r2SCAN+D4 run on rocksalt zirconium monocarbide finished: volume per atom = 13.0 A^3/atom; vs experiment: volume 12.98 Å³/atom (298 K, diffraction)
PBE0 run on lithium yttrium fluoride (LiYF₄) (I4₁/a, tetragonal) finished: cell parameter a = 5.173 angstrom, unit-cell edge length c = 10.744 angstrom; vs experiment: a = 5.175, c = 10.74 Å (scheelite type)
MS2 run on orthorhombic palladium diselenide finished: cell parameter a = 5.716 angstrom, b lattice parameter = 5.859 angstrom, unit-cell edge length c = 8.201 angstrom; vs experiment: a = 5.72, b = 5.8, c = 7.67 Å (diffraction, on the paper's own axes)
SCAN run on Ga₃Ce₃Ge₂O₁₀S₃ (P6̄2c, hexagonal) finished: m_spin(Ce) = 0.92 μ_B
B3LYP run on marcasite-type RuSb2 (Pnnm) finished: volume per atom = 22.3 A^3/atom; vs experiment: volume 21.05 Å³/atom (diffraction)
r²SCAN run on TbB2 (P6/mmm) finished: volume per atom = 12.3 A^3/atom; vs experiment: volume 12.20 Å³/atom (diffraction)
r2SCAN+rVV10 run on NiAs-type manganese arsenide finished: cohesive energy per atom = 3.72 eV per atom
r2SCANh run on Heusler InTiPd₂ finished: m_spin(Ti) = 0.51 μ_B
r2SCAN+rVV10 run on rocksalt europium(II) selenide (Fm3̄m, cubic) finished: m_spin(Eu) = 6.83 μ_B; vs experiment: ordered moment 6.96 μB (NaCl type, for Eu, extrapolated to 0 K)
optB86b-vdW run on α-NaVO3 (C2/c) finished: volume per atom = 14.0 A^3/atom; vs experiment: NaVO3 (Cc): volume 13.74 Å³/atom (diffraction)
LAK run on TiS3 (P21/m) (remark: without LO-TO splitting) finished: highest phonon wavenumber at q = 0 (without LO–TO splitting) = 592 cm^-1; vs experiment: highest zone-centre phonon 559 cm⁻¹ (Ag diatomic S-S stretch, Raman)
BLYP run on magnetite (Fe3O4) (Fd-3m) finished: longitudinal acoustic velocity (vL) = 6.81 km s⁻¹, shear-wave speed = 3.34 km s⁻¹, θ_Debye = 502 K; vs experiment: longitudinal speed of sound 7400 m/s (magnetite, average over directions), transverse speed of sound 3407 m/s (magnetite, inverse spinel, single crystal, isotropic aggregate average from single-crystal constants, GHz ultrasonic interferometry), Debye temperature 314 K (300 to 800 K, effective value for Fe on octahedral B site only, from recoil-free fraction, Mössbauer line areas)